Task: estimate the HSE06 result for F₉Fr₅Pb₂ (space group I4/mmm).
Answer: calculated minimum vertical gap between the valence and conduction bands 4.19 eV

Task: estimate the HSE06 result for ZnSi4P4Br2 (space group P-3m1).
Answer: calculated minimum vertical gap between the valence and conduction bands 2.64 eV

Q: What does HSE06+D3 give for LiSbBr4 (space group P2/m)?
A: The calculated minimum vertical gap between the valence and conduction bands is 2.72 eV, the calculated E_gap with SO coupling is 2.28 eV, the ρ_calc is 4.46 g/cm³ and the formation energy ΔE_cp relative to the most competing phases is 40 meV atom⁻¹.

Task: estimate the HSE06 result for Pb2(BO3)Br (space group P321).
Answer: calculated minimum vertical gap between the valence and conduction bands 4.40 eV, ρ_calc 6.18 g/cm³ and formation energy ΔE_cp relative to the most competing phases -36 meV atom⁻¹
When Pb2(BO3)Br (P321) is measured, the band gap is 3.33 eV (UV absorption edge).

Task: estimate the HSE06 result for Al₄As₅In (space group Cc).
Answer: calculated minimum vertical gap between the valence and conduction bands 2.27 eV

Q: What does HSE06 give for LuS₆TlZr (space group Pmmm)?
A: The calculated minimum vertical gap between the valence and conduction bands is 0.97 eV.

Q: What does HSE06 give for Be₂O₂Sb (space group P2₁/c)?
A: The calculated minimum vertical gap between the valence and conduction bands is 0.58 eV.

Q: What does HSE06 give for ZrTiO₄ (zirconium titanate) (space group Pnc2)?
A: The calculated minimum vertical gap between the valence and conduction bands is 4.81 eV.
When ZrTiO4 (alloy, Pbcn) is measured, the band gap is 3.65 eV (diffuse reflectance at room temperature).

Q: What does HSE06 give for LuAgTeSe (space group P212121)?
A: The calculated minimum vertical gap between the valence and conduction bands is 1.68 eV.

Q: What does HSE06 give for Be₂H₉Nb (space group P6̄)?
A: The calculated minimum vertical gap between the valence and conduction bands is 4.85 eV.

Task: estimate the r2SCANh result for Li₂P₄Sr₃Zn₂ (space group P3̄m1).
Answer: calculated minimum vertical gap between the valence and conduction bands 1.32 eV, ρ_calc 3.76 g/cm³ and formation energy ΔE_cp relative to the most competing phases 20 meV atom⁻¹

Q: What does HSE06 give for BGaS₃ (space group Cc)?
A: The calculated minimum vertical gap between the valence and conduction bands is 3.37 eV.

Q: What does HSE06 give for GeTe (germanium telluride) (space group P4̄3m)?
A: The calculated minimum vertical gap between the valence and conduction bands is 0.42 eV.

Q: What does r2SCAN+U give for F₆LiMo (space group P1̄)?
A: The calculated minimum vertical gap between the valence and conduction bands is 1.64 eV.

Task: estimate the HSE06 result for RbBiCu2F8 (space group I422).
Answer: calculated minimum vertical gap between the valence and conduction bands 4.92 eV

Q: What does PBE give for CsCu₂I₃ (space group Cmcm)?
A: The calculated minimum vertical gap between the valence and conduction bands is 1.82 eV.

Q: What does HSE06 give for Cs₃Pb₄Tl (space group Pmmn)?
A: The calculated minimum vertical gap between the valence and conduction bands is 0.95 eV.

Task: estimate the PBE result for Gd₂O₃ (gadolinium oxide) (space group Pnma).
Answer: calculated minimum vertical gap between the valence and conduction bands 2.58 eV
Experiment gives Gd2O3 (C2/m) an optical gap of 5.1 eV (roughly, at an unstated temperature, by electron energy-loss spectroscopy, on a thinned polycrystal).

Task: estimate the r2SCAN+U+rVV10 result for NaFeCl₄ (sodium tetrachloroferrate) (space group P2₁2₁2₁).
Answer: calculated minimum vertical gap between the valence and conduction bands 2.78 eV

Q: What does HSE06 give for CeO₅Y₂ (space group Cm)?
A: The calculated minimum vertical gap between the valence and conduction bands is 3.38 eV.

Q: What does PBE0 give for BaCO₃ (barium carbonate) (space group R3̄c)?
A: The calculated minimum vertical gap between the valence and conduction bands is 6.75 eV and the ρ_calc is 3.84 g/cm³.
As measured, BaCO3 (witherite, Pnma) has a density of 4.275 g/cm³ (given as specific gravity).

Q: What does HSE06 give for ClF₆K₂Nb (space group Fmm2)?
A: The calculated minimum vertical gap between the valence and conduction bands is 5.00 eV.

Task: estimate the HSE06 result for F₃Rb (space group R3̄m).
Answer: calculated minimum vertical gap between the valence and conduction bands 4.67 eV, ρ_calc 2.37 g/cm³ and formation energy ΔE_cp relative to the most competing phases 80 meV atom⁻¹

Q: What does HSE06 give for Bi₂O₂Se (bismuth oxyselenide) (space group I4/mmm)?
A: The calculated minimum vertical gap between the valence and conduction bands is 2.19 eV.

Task: estimate the r2SCAN+U result for FeO₇P₂ (space group P2₁).
Answer: calculated minimum vertical gap between the valence and conduction bands 0.34 eV

Task: estimate the r2SCAN+U result for Fe₅O₁₂Ti₃ (space group P1).
Answer: calculated minimum vertical gap between the valence and conduction bands 0.90 eV

Q: What does r2SCAN+U give for Ba₃Fe₂O₅ (space group Immm)?
A: The calculated minimum vertical gap between the valence and conduction bands is 1.44 eV.

Task: estimate the r²SCAN result for SrPrNiO4 (space group Cmmm) (remark: 4f levels left out).
Answer: calculated minimum vertical gap between the valence and conduction bands 0.96 eV

Q: What does r2SCANh give for Al₂CN₂Si (space group P6₃mc)?
A: The calculated minimum vertical gap between the valence and conduction bands is 5.27 eV and the ρ_calc is 3.27 g/cm³.

Q: What does HSE06 give for clinopyroxene zinc metasilicate (space group C2/c)?
A: The calculated minimum vertical gap between the valence and conduction bands is 5.70 eV.

Q: What does r2SCAN+U give for RbFeF₄ (rubidium tetrafluoroferrate(III)) (space group I4₁/a)?
A: The calculated minimum vertical gap between the valence and conduction bands is 4.52 eV.

Q: What does PBE give for Cs5Nb2S4Cl9 (space group Immm)?
A: The calculated minimum vertical gap between the valence and conduction bands is 1.74 eV.